Calculated properties

VWCN [P3m1], uniaxial [112̄0] strain of +1.6% / r2SCAN meta-GGA / N(E) within ~0.2 eV of EF 0.185 states/eV per atom / ⟨vF⟩ 2.822 10⁵ m/s / strain energy Es 4.371 meV/atom / applied uniaxial stress (σ > 0 for tension) 9.138 GPa
Rh₂PtCu₂Al₃ [Cmm2] / vdW-DF3-opt2 / ΔHf -0.56 eV atom⁻¹
Sr₂LaCu [P4mm], at the lattice parameters of Ca₂LaCu / DFT (PBEsol) / N(E) within ~0.2 eV of EF 1.245 states/eV per atom / ⟨vF⟩ 2.350 10⁵ m/s / ħω_p (directional average) 3.079 eV / basal-plane Drude plasma energy ħω_p 3.323 eV / c-axis unscreened plasma energy 2.523 eV / ⟨ρλ⟩ (orientational average) 15.25 10⁻¹⁶ Ω m²
Sr₂Ca₂Ru₄SiGe₃ [I4mm], biaxial ε∥ = +1.6%, (001) plane / r2SCAN meta-GGA / N(E) within ~0.4 eV of EF 0.366 states/eV per atom / strain energy Es 5.838 meV/atom / mean in-plane stress (negative in compression) 2.719 GPa
α-NaFeO2-type SrHfN₂, biaxial ε∥ = +1%, (0001) plane / SCAN / strain energy Es 3.221 meV/atom / mean in-plane stress (negative in compression) 3.899 GPa
Cs₂RbRhCl₆ [Fm3̄m], shear strain of +3% between the [110] and [001] directions / HSE06 hybrid DFT / calculated Eg 3.51 eV
K2NiF4-type calcium orthosilicate [I4/mmm] / r2SCAN+D3(BJ) / mean atomic volume 10.4 Å³ per atom; vs observed: Ca2SiO4 (P21/c): volume 12.32 Å³/atom (diffraction)
K₂SnGeBr₆ [R3] / MACE-MPA-0+D3(BJ) (machine-learned potential) / ΔHf -1.39 eV atom⁻¹